{"formula": "Mo2Ti2C3", "sg": "R-3m", "xc": "r2SCAN", "calculated band gap [eV]": 0.00}
{"formula": "MgAgCl3", "sg": "P21/m", "xc": "PBEsol", "lowest optical phonon frequency at Γ (imaginary shown as negative) [cm-1]": 19.26}
{"formula": "Pu2Co", "sg": "P-62m", "case": "+3.6% biaxial strain in the (0001) plane", "xc": "PBEsol", "V/N [Å³/atom]": 19.3}
{"formula": "ZrHf2S4Te2", "sg": "P-3m1", "xc": "PBEsol+SOC", "density of states within about 0.2 eV of the Fermi energy [states/eV per atom]": 0.253}
{"formula": "molybdenum disulfide", "sg": "P-6m2", "case": "under 2 GPa pressure", "lab value": "MoS2 (molybdenite, P63/mmc) at ambient pressure: refractive index = 4.7 (at 589.3 nm)", "xc": "evGW0@PBEsol", "optical absorption threshold at 10 per micron [eV]": 2.445, "reflectivity at 589 nm [%]": 36.21, "refractive index at 589 nm": 4.022, "k at 589 nm": 0.006, "refractive index at 193 nm": 2.475, "k at 193 nm": 2.754}
{"formula": "Al3FeMn2", "sg": "P4/mmm", "case": "(001) biaxial strain, ε = -1%", "xc": "SOGGA", "density of states within about 0.4 eV of the Fermi energy [states/eV per atom]": 0.867, "largest local magnetic moment (spin contribution) [Bohr magnetons]": 2.066}
{"formula": "M'-type yttrium tantalate", "case": "+2.4% shear, axes [100] and [010]", "xc": "r2SCAN", "E_strain [meV/atom]": 1.637, "shearing stress (τ) [GPa]": 1.779}
{"formula": "IrBaGeO6", "sg": "P312", "case": "(0001) biaxial strain, ε = +1%", "xc": "PBEsol", "calculated band gap [eV]": 0.00}
{"formula": "beta-silicon nitride", "sg": "P6_3/m", "case": "under uniaxial strain of -0.8% in the [0001] direction", "lab value": "unstrained Si3N4 (P63/m): highest zone-centre phonon = 1047 cm⁻¹ (Raman)", "xc": "PBEsol", "remark": "without LO-TO splitting", "maximum zone-center phonon frequency (no LO-TO splitting) [cm-1]": 1048}
{"formula": "Cu2SnP2", "sg": "I-42d", "xc": "PBEsol", "V/N [Å³/atom]": 17.9}
{"formula": "VTiO3", "sg": "Pm-3m", "xc": "PET-OMat-S (machine-learned potential)", "remark": "not the ground state", "lowest optical phonon frequency at Γ (imaginary shown as negative) [cm-1]": -196.3}
{"formula": "ordered PbMgS0.5Se1.5", "sg": "P4mm", "xc": "r2SCAN", "remark": "doubtful", "average electron effective mass [mₑ]": 0.46}
{"formula": "CoIr9Ru2", "sg": "P4/mmm", "case": "(100) biaxial strain, ε = -0.5%", "xc": "optPBE-vdW", "density of states within about 0.4 eV of the Fermi energy [states/eV per atom]": 0.993, "DOS spin polarization near EF [%]": -0.29}
{"formula": "ordered PbS0.4Se0.2Te0.4", "sg": "I4mm", "case": "under 1.5 GPa pressure", "xc": "PBEsol", "remark": "doubtful: the gap is so narrow that the bands may be inverted", "directionally averaged hole effective mass (harmonic mean) [mₑ]": 0.151}
{"formula": "YPo", "sg": "P6_3/mmc", "lab value": "YPo (Fm-3m): volume = 30.53 Å³/atom (diffraction)", "xc": "N12", "V/N [Å³/atom]": 30.7}
{"formula": "Ba2Pd3O5", "sg": "Cmmm", "case": "at 20 GPa", "xc": "r2SCAN", "longest center-to-vertex distance in the O coordination polyhedron [angstrom]": 2.011, "relative volume change [%]": -15.25}
{"formula": "Ti2WZrSi4", "sg": "Pmmm", "xc": "PBEsol", "density of states within about 0.2 eV of the Fermi energy [states/eV per atom]": 0.620}
{"formula": "ordered AlTe0.25Se0.5S0.25", "sg": "P3m1", "xc": "PBEsol+D3(BJ)", "directionally averaged hole effective mass (harmonic mean) [mₑ]": 0.306}
{"formula": "SnNi5", "sg": "Cmmm", "xc": "r2SCAN", "density of states within about 0.2 eV of the Fermi energy [states/eV per atom]": 1.349}
{"formula": "Cr6V7", "sg": "R-3m", "case": "(0001) biaxial strain, ε = +1.5%", "xc": "PBEsol", "V/N [Å³/atom]": 12.6}
{"formula": "RuIn2", "sg": "P4/mmm", "xc": "WC", "density of states within about 0.4 eV of the Fermi energy [states/eV per atom]": 0.486}
{"formula": "IrLa6O12", "sg": "R-3", "xc": "revPBE0", "remark": "doubtful: the run may have ended in a false, metastable or unconverged electronic or spin state", "optical absorption threshold at 10 per micron [eV]": 2.843, "reflectivity at 589 nm [%]": 16.17, "refractive index at 589 nm": 2.345, "k at 589 nm": 0.000, "refractive index at 193 nm": 2.637, "k at 193 nm": 0.543}
{"formula": "BaPtTeO6", "sg": "P312", "xc": "r2SCAN", "shear modulus (VRH average) [GPa]": 40.33, "Young's modulus E in the Hill approximation [GPa]": 107.0, "single-crystal elastic constant C11 [GPa]": 200.5, "single-crystal elastic constant C12 [GPa]": 110.0, "single-crystal elastic constant C13 [GPa]": 60.56}
{"formula": "AgInSn", "sg": "C2/m", "case": "-1% uniaxial strain along [001]", "xc": "r2SCAN", "longest center-to-vertex distance in the Ag coordination polyhedron [angstrom]": 2.921}
{"formula": "Ti5WCo4", "sg": "P4/mmm", "case": "at 4 GPa", "xc": "mTASK", "calculated band gap [eV]": 0.00}
{"formula": "Ga2ZnGeO6", "sg": "P-3m1", "xc": "rev-vdW-DF2", "formation energy [eV atom⁻¹]": -1.73}
{"formula": "Na2H4BO4Cl", "sg": "P4/nmm", "xc": "WC", "calculated band gap [eV]": 4.69}
{"formula": "Tl2TaSCl5", "sg": "I4mm", "xc": "PBEsol", "directionally averaged hole effective mass (harmonic mean) [mₑ]": 0.675}
{"formula": "Co2NiSn", "sg": "P4/mmm", "case": "on the lattice of Co2NiGa", "xc": "MACE-MPA-0 (machine-learned potential)", "lowest optical phonon frequency at Γ (imaginary shown as negative) [cm-1]": 153.4}
{"formula": "SrCu4Sn", "sg": "F-43m", "xc": "PET-OMAD-S (machine-learned potential)", "isotropic aggregate VP [km/s]": 4.186, "polycrystalline transverse sound velocity [km/s]": 2.214, "Debye temperature from elastic wave velocities [K]": 291.5}
{"formula": "HfZnCu2S4", "sg": "Pmn2_1", "xc": "HSE06", "average electron effective mass [mₑ]": 1.05}
{"formula": "Ta4Si3P", "sg": "R-3m", "xc": "PBEsol", "density of states within about 0.2 eV of the Fermi energy [states/eV per atom]": 0.379}